Calculated properties

| Formula | Symmetry | System | Theory | Remark | top zone-centre optical mode [cm^-1] | measured |
|---|---|---|---|---|---|---|
| zinc-blende gallium monophosphide | F-43m, #216 | +2% [110] uniaxial strain | DFT-PBEsol | without LO-TO splitting | 356 | unstrained GaP (zincblende, F-43m): highest zone-centre phonon 365 cm⁻¹ (quoted experimental phonon frequency) |
| SiGe3 | P-6m2 | +2% uniaxial strain along [1-100], other dimensions held | Tersoff (force field) | without LO-TO splitting | 490 | - |
| HgPbSeTe | R3m, #160 | - | MACE-MPA-0 (machine-learned potential) | without LO-TO splitting | 124 | - |
| zirconium(IV) silicate | I41md, #109 | - | DFT (LDA) | without LO-TO splitting | 899 | ZrSiO4 (zircon, tetragonal, I41/amd): highest zone-centre phonon 1008 cm⁻¹ (Raman spectroscopy) |
| WNbO5 | Amm2, #38 | - | SevenNet-l3i5 (machine-learned potential) | without LO-TO splitting | 817 | - |
| ordered In0.5Ga0.5Sb | P3m1, #156 | -1.5% [1-100] uniaxial strain | PET-OMAD-S (machine-learned potential) | without LO-TO splitting | 201 | - |
| WTa3Si8 | Immm, #71 | - | MACE-MPA-0 (machine-learned potential) | without LO-TO splitting | 368 | - |
| AlCuPt2 | P4/mmm, #123 | ε = +3.6% along [001], all other strain components zero | MACE-MPA-0 (machine-learned potential) | without LO-TO splitting | 214 | - |